Ba2FeInO5 (space group Imma) was studied in HSE06, where its electronic contribution to the dielectric constant equals 4.07, its refractive index n equals 2.02, its n_max − n_min equals 0.029, its sub-gap reflectivity R equals 0.114 and its α_e equals 17.3 Å³ per formula unit. Conduction-band electrons in hexaindium heptasulfide (space group P2₁/m, No. 11) was studied in r2SCAN + SOC (remark: The undoped crystal's own electrons and holes change the coefficient by 10 μV/K or more up to 10¹⁸ per cm³ at 600 K and up to 10¹⁹ at 900 K, and the second set's often at heavier doping and lower temperature too. Those values hang on the gap, and on giving electrons and holes the same relaxation time. r2SCAN usually makes a gap too narrow. HSE06 gives these bands a gap of 0.81 eV), where its thermopower S with 1e+18 carriers/cm³ at 900 K equals -130 uV/K, its thermopower S with 1e+19 carriers/cm³ at 900 K equals -336 uV/K, its thermopower S with 1e+20 carriers/cm³ at 900 K equals -230 uV/K and its thermopower S with 1e+21 carriers/cm³ at 900 K equals -78 uV/K. Within r2SCAN+rVV10, AuI₄Li (space group P2₁/c, No. 14) is found to have a r.m.s. amplitude of vibration of lithium parallel to the a axis at 298 K of 0.200 Å, an rms displacement u_rms of Li along [010] at T = 298 K of 0.206 Å, an rms displacement of Li along c at 298 K of 0.220 Å, a r.m.s. amplitude of vibration of gold parallel to the a axis at 298 K of 0.128 Å, an rms displacement u_rms of Au along [010] at T = 298 K of 0.141 Å and an rms displacement of Au along c at 298 K of 0.136 Å. Within HSE06 + SOC, conduction-band electrons in ordered Sr₀.₂Ca₀.₈Se (space group C2/m, No. 12) is found to have a thermopower S with 1e+18 carriers/cm³ at 600 K of -578 uV/K, a thermopower S with 1e+19 carriers/cm³ at 600 K of -380 uV/K, a thermopower S with 1e+20 carriers/cm³ at 600 K of -192 uV/K and a thermopower S with 1e+21 carriers/cm³ at 600 K of -55 uV/K. Within r2SCAN+U, CuNi₃O₄ (space group Cmmm, No. 65) is found to have a r.m.s. amplitude of vibration of copper parallel to the a axis at 298 K of 0.061 Å, an rms displacement u_rms of Cu along [010] at T = 298 K of 0.078 Å, an rms displacement of Cu along c at 298 K of 0.061 Å, a r.m.s. amplitude of vibration of nickel parallel to the a axis at 298 K of 0.060 Å, an rms displacement u_rms of Ni along [010] at T = 298 K of 0.069 Å and an rms displacement of Ni along c at 298 K of 0.061 Å. Within r2SCAN+rVV10, Br₃CsHg (space group P3₁21, No. 152) is found to have an enthalpy of formation of -1.19 eV per atom. Within r2SCAN+rVV10, NiS₅Ta (space group Cmcm, No. 63) is found to have an average on-site IFC (Ni) of 233 N/m, an average on-site IFC (Ta) of 329 N/m and an average on-site IFC (S) of 135 N/m. Within HSE06 + SOC, conduction-band electrons in La₆O₁₂U (space group R3̄, No. 148) (remark: The electrons are so heavy that they may hop rather than move in bands, which the calculation assumes) is found to have a thermopower S with 1e+18 carriers/cm³ at 300 K of -743 uV/K, a thermopower S with 1e+19 carriers/cm³ at 300 K of -544 uV/K, a thermopower S with 1e+20 carriers/cm³ at 300 K of -345 uV/K and a thermopower S with 1e+21 carriers/cm³ at 300 K of -134 uV/K. Ag₂Pd (space group C2/m, No. 12) was studied in r2SCAN, where its maximum phonon energy equals 23 meV. magnesium pyrovanadate (space group C2/c, No. 15) was studied in r2SCAN, where its c_v at 298 K equals 0.744 kJ/(kg K). Within r2SCAN+rVV10, chalcopyrite copper gallium telluride (space group I4̄2d, No. 122) (temperature: 600 K) is found to have a frequency at 50% cumulative lattice thermal conductivity of 33 1/cm and a frequency at 90% cumulative lattice thermal conductivity of 76 1/cm. Hole transport in ordered SnSe₀.₅S₁.₅ (space group Pm, No. 6) was studied in r2SCAN + SOC (remark: The undoped crystal's own electrons and holes change the coefficient by 10 μV/K or more up to 10¹⁸ per cm³ at 900 K, and the second set's often at heavier doping and lower temperature too. Those values hang on the gap, and on giving electrons and holes the same relaxation time. r2SCAN usually makes a gap too narrow. HSE06 gives these bands a gap of 1.75 eV), where its thermopower S with 1e+18 carriers/cm³ at 900 K equals 718 uV/K, its thermopower S with 1e+19 carriers/cm³ at 900 K equals 550 uV/K, its thermopower S with 1e+20 carriers/cm³ at 900 K equals 355 uV/K and its thermopower S with 1e+21 carriers/cm³ at 900 K equals 184 uV/K. Within HSE06, FeO₆Si₂Zn (space group C2/c, No. 15) is found to have an electronic contribution to the dielectric constant of 2.96, a refractive index n of 1.72, a n_max − n_min of 0.052, a sub-gap reflectivity R of 0.070 and an α_e of 10.7 Å³ per formula unit. lithium orthoniobate (space group Pmn2₁, No. 31) was studied in r2SCAN, where its average volume per atom equals 11.2 Å³/atom. In the lab, Li3NbO4 (C2/m) shows a volume of 9.48 Å³/atom (300 K, diffraction). Ba₃CrO₉Zr₂ (space group C2/m, No. 12) was studied in r2SCAN+U, where its upper limit of the phonon spectrum equals 790 1/cm, its frequency of the uppermost LO branch as q → 0 equals 787 1/cm, its mean phonon frequency equals 299 1/cm, its Debye temperature from the first moment of the phonon density of states equals 573 K, its maximum phonon gap equals 102 1/cm and its vibrational zero-point energy equals 55.5 meV per atom. The Ni(2p) photoemission peak of hexagonal dinickel silicide (reference: NiAl, in space group 221) was studied in r2SCAN, where its Fermi-level-referenced binding energy (BE) equals 852.78 eV, its chemical shift of the core level equals -0.02 eV, its initial-state core-level shift equals 0.08 eV and its core-level shift due to final-state effects equals -0.10 eV. Na4TiO4 (space group P-1) was studied in r2SCAN, where its enthalpy of formation equals -2.31 eV per atom. Within r2SCAN, ordered Zr₀.₇₅Ti₀.₂₅O₂ (space group I4̄2m, No. 121) (remark: signs depend on the cell's orientation) is found to have a second-order nonlinear coefficient d14 of -0.35 pm/V. Cu2ZnSiTe2S2 (space group Fmm2) was studied in r2SCAN, where its c_v at 298 K equals 0.340 kJ/(kg K). Li₃O₄Ru (space group P2/c, No. 13) was studied in r2SCAN (remark: without LO-TO splitting), where its highest-frequency Γ mode without LO–TO splitting equals 742 1/cm. Within r2SCAN + SOC, hole transport in AlAuMg₂Se₄ (space group I4̄2m, No. 121) is found to have a thermopower S with 1e+18 carriers/cm³ at 300 K of 713 uV/K, a thermopower S with 1e+19 carriers/cm³ at 300 K of 515 uV/K, a thermopower S with 1e+20 carriers/cm³ at 300 K of 321 uV/K and a thermopower S with 1e+21 carriers/cm³ at 300 K of 147 uV/K. Within r2SCAN+rVV10, Sr3EuCl8 (space group I4/mmm) is found to have a c_v at 298 K of 0.411 kJ/(kg K). Ba₂O₆PtTi (space group Fm3̄m, No. 225) (temperature: 300 K) was studied in r2SCAN, where its frequency at 50% cumulative lattice thermal conductivity equals 74 1/cm and its frequency at 90% cumulative lattice thermal conductivity equals 226 1/cm. Within r2SCAN+rVV10 and r2SCAN, CuSrTe₃Y (space group Cmcm, No. 63) is found to have a strongest infrared line wavenumber of 137 1/cm, a band strength A of the most intense IR absorption of 439 km/mol, a total integrated IR intensity of 1205 km/mol and a highest polar longitudinal optical phonon frequency of 195 1/cm.